Simulation summary

crystal & symmetry & system & method & remark & V/N [Å^3/atom] & lab value \\
\hline
Cd1 Mn2 Pd1 Sb2 & Pm & - & vdW-DF2 & doubtful: the cells may differ in a second way, such as a distortion that only some of them made, so their differences needn't come from the stated change & 24 & - \\
Sb1 Sc5 Se4 Te5 & Cm & - & MACE-MPA-0 (machine-learned potential) & - & 30 & - \\
Sr3Ta2S7 & C2/m & at 1 GPa & PET-OMat-S (machine-learned potential) & - & 23 & - \\
Ga2 H2 Pb1 & P-3m1 & - & DFT (PBEsol) & - & 15 & - \\
Al2 Bi1 La1 O6 & P42/mcm & - & r2SCAN+D3(BJ) & - & 11 & - \\
Ga3 Ta1 & I4/mmm & at p = 6 GPa & r2SCAN meta-GGA & - & 15 & Ga3 Ta1 (I4/mmm) at ambient pressure: volume = 16.05 Å³/atom (diffraction) \\
Si8 Ta1 Ti3 & C222 & - & DFT (PBEsol) & - & 14 & - \\
ordered Ni3Ga0.5Al0.5 & P4/mmm & - & DFT (PBEsol) & - & 11 & - \\
MnTe & I-4m2 & at 3 GPa & MACE-MPA-0 (machine-learned potential) & doubtful & 30 & MnTe (P63/mmc) at ambient pressure: volume = 24.89 Å³/atom (diffraction) \\
ordered CdTe0.75Se0.25 & P-43m & -0.5% biaxial strain parallel to (111) & DFT (PBE) & - & 34 & - \\
ZrCl3 & P-31m & - & vdW-DF-C09 & - & 23 & ZrCl3 (C2/m): volume = 40.84 Å³/atom (diffraction) \\
anti-CdI2-type Ti2O & P-3m1 & at 4 GPa & DFT (PBEsol) & - & 12 & - \\
LuTe2 & P4/nmm & - & DFT (PBEsol) & - & 27 & - \\
As1 Mg1 Na1 & P4/nmm & -0.75% biaxial strain parallel to (001) & WC & - & 23 & unstrained As1 Mg1 Na1 (P4/nmm): volume = 23.26 Å³/atom (diffraction) \\
ordered In0.25Al0.75As0.75Sb0.25 & Ima2 & - & SevenNet-0 (machine-learned potential) & - & 26 & - \\
Mg2Hg3Zn3S8 & P3m1 & +2% biaxial strain in the (0001) plane & MACE-MPA-0 (machine-learned potential) & - & 24 & - \\
Sn3SiGe4 & P-43m & -2.4% biaxial strain in the (001) plane & MACE-MPA-0 (machine-learned potential) & - & 26 & - \\
HgZnS2 & Cm & -0.75% biaxial strain in the (010) plane & SevenNet-l3i5 (machine-learned potential) & - & 23 & - \\
Cu2 Ni1 O4 & Imma & -0.5% biaxial strain parallel to (001) & MACE-MPA-0 (machine-learned potential) & doubtful: it relaxed to a cell whose proportions differ from the given one's by over 8% & 10 & - \\
Ga1 N3 Sc1 Y1 & Cm & +4.5% biaxial strain parallel to (001) & DFT (PBEsol) & - & 13 & - \\
Cr1 Li1 Ru2 & Fm-3m & +0.5% biaxial strain parallel to (001) & DFT (PBE) & - & 12 & - \\
Pb1 Se2 Sn1 & P4/mmm & - & PET-OMat-S (machine-learned potential) & - & 29 & - \\
Heusler Cu2NiSn & - & - & MACE-MPA-0 (machine-learned potential) & - & 14 & volume = 13.26 Å³/atom (diffraction) \\
Ga1 Si1 & I-4m2 & - & PET-MAD-S 1.6 (machine-learned potential) & - & 17 & - \\